Simulation summary

HSE06@PBE run on BeZnO2 (P3m1), (11-20) surface plane, film 4.5 angstroms in thickness finished: computed smallest direct gap = 4.423 eV
HSE06@PBE run on ordered MgS0.25Se0.75 (P-6m2), (11-20) surface plane, film 4.5 angstroms in thickness finished: computed smallest direct gap = 3.485 eV
r2SCAN meta-GGA run on Ge3C (R3m), (11-20) surface plane, film 3.6 angstroms in thickness finished: computed smallest direct gap = 0.852 eV
HSE06@PBE run on ordered GeS0.5Se0.5 (Pmc21) finished: computed smallest direct gap = 1.893 eV; vs observed: GeS0.5Se0.5 (alloy, Pnma): smallest direct gap 1.38 eV (polarised absorption and photoreflectance)
HSE06@PBE run on ZrS2 (P21/c), (001) surface plane, film 9.3 angstroms in thickness finished: computed smallest direct gap = 2.230 eV
HSE06@PBE run on AlTaO4 (Pbcn), (010) surface plane, film 5.6 angstroms in thickness finished: computed smallest direct gap = 6.317 eV
GGA-PBEsol run on Ba2Sn (Pnma), (010) surface, 5.5 Å film (remark: doubtful: the gap is so narrow that the bands may be crossed or inverted) finished: computed smallest direct gap = 0.022 eV
HSE06@PBE run on zabuyelite (Li2CO3), (001) surface plane, film 11.5 angstroms in thickness finished: computed smallest direct gap = 6.943 eV; vs observed: bulk Li2CO3 (C2/c): optical gap 7.5 eV (roughly, between 7.1 and 7.6 eV by the onset's assumed shape, at 295 K, by reflection electron energy loss spectroscopy)